Computed values

- GeO2 [P6322]: DFT-PBE theoretical lowest direct bandgap 3.195 eV [experiment: GeO2 (rutile, P42/mnm): band gap = 4.6 eV (single crystal, spectroscopic ellipsometry)]